DFT results

| Crystal | Space group | Theory | Average volume per atom [Å^3/atom] | expt. |
|---|---|---|---|---|
| CuY₃Te₅ | Cm | r²SCAN | 33 | - |
| brownmillerite-type Fe₂Ca₂O₅ | - | r2SCAN+U | 12 | volume = 12.40 Å³/atom (diffraction) |